Simulation summary

tetragonal RbBr₂I in P4/mmm
functional: PET-MAD-S 1.6 (machine-learned potential)
remark: without LO-TO splitting
highest zone-center phonon: 235 cm-1

hexagonal CdIn in P-6m2
functional: LAK
remark: doubtful: it includes the strain energy of another functional's geometry
energy relative to the Cmmm structure: 15.74 meV/atom

Ta2WC3 in C2/m, +1% biaxial strain in the (001) plane
functional: revPBE
density of states within about 0.4 eV of the Fermi level: 0.364 states/eV per atom

cubic Pd in Fm-3m
functional: LDA
volume: 14.1 Å³/atom
measured: volume 14.75 Å³/atom (diffraction)

rhombohedral MgBi₂HfO₆ in R3, at the lattice parameters of MgBi₂TiO₆
functional: r2SCAN
calculated band gap: 3.32 eV

tetragonal InSc₂N₃ in I4/mmm, at the lattice parameters of YSc₂N₃
functional: r2SCAN
elastic constant C33: 261.5 GPa
elastic constant C44: 137.9 GPa
Poisson's ratio (Hill average): 0.210
longitudinal speed of sound in a polycrystal: 7.461 km/s
transverse speed of sound in a polycrystal: 4.521 km/s
elastic Debye temperature: 638.6 K

trigonal Cd₂SSe in P3m1, under biaxial strain of -3% in the (0001) plane
functional: Stillinger-Weber (force field)
remark: without LO-TO splitting
highest zone-center phonon: 376 cm-1

trigonal EuCdZnP₂ in P3m1, under biaxial strain of +1.5% in the (11-20) plane
functional: PBEsol
strain normal to the (11-20) plane: -0.982 %

tetragonal HfTiN₂ in P4/mmm
functional: PBEsol
elastic Debye temperature: 636.7 K

orthorhombic WTiV₂Si₄ in Pmm2, under biaxial strain of -0.75% in the (100) plane
functional: MACE-MPA-0 (machine-learned potential)
volume: 13.7 Å³/atom

rhombohedral Zr₃Si₃N₈ in R3
functional: PET-OMat-S (machine-learned potential)
lowest optical phonon at the zone centre (negative if imaginary): 105.5 cm⁻¹

CuBiOTe in P4/nmm, +2% biaxial strain in the (100) plane
functional: PBEsol
volume: 19.5 Å³/atom

rhombohedral GaAlO₃ in R32, R32 ordering, 12% unlike pairs
functional: SevenNet-0 (machine-learned potential)
volume: 9.4 Å³/atom

LiBeAs in P63/mmc
functional: PBE
remark: without LO-TO splitting
highest zone-center phonon: 606 cm-1

rhombohedral Ga₅P₃As₂ in R3m, uniaxial strain ε = -1.5% along [1-100]
functional: vdW-DF2
electron effective mass: 0.06 m_e

W3S5Se, sheet, +1.5% uniaxial strain along a shortest lattice vector
functional: PBEsol
electron effective mass: 0.31 m_e

cubic KSrHfBiO₆ in F-43m
functional: BLYP
calculated band gap: 1.30 eV

monoclinic MnBi₂Se₄ in C2/m, under biaxial strain of -1% in the (001) plane
functional: PET-OMat-S (machine-learned potential)
volume: 27.3 Å³/atom

monoclinic SnGeSi₂O₈ in C2, under biaxial strain of +1.5% in the (001) plane
functional: PBE
lattice constant a: 7.401 Å
lattice constant b: 7.382 Å
lattice constant c: 7.326 Å
density: 3.116 g/cm³
mean distance to the nearest neighbour: 1.674 Å
shortest distance from O to its first shell of neighbours: 1.636 Å

tetragonal NiO in P4/nmm
functional: rev-vdW-DF2
remark: doubtful
magnetic moment: 0.03 μB/atom

Nd4FeGa12 in Im-3m
functional: PBE
lattice constant a: 8.771 Å

tetragonal Pb₄SnSe₅ in I4/mmm
functional: PBE
remark: without LO-TO splitting
highest zone-center phonon: 139 cm-1
measured: Pb0.8Sn0.2Se (alloy, Fm-3m): highest zone-centre phonon 49 cm⁻¹ (film, 300 K, infrared reflectance)

tetragonal Ba₂TaTiO₆ in P4/mmm
functional: r2SCAN
calculated band gap: 0.00 eV

monoclinic MgTi₂P₂Cl₂ in Cm
functional: PBEsol
mean distance from the Mg site to its 5 nearest neighbours: 2.597 Å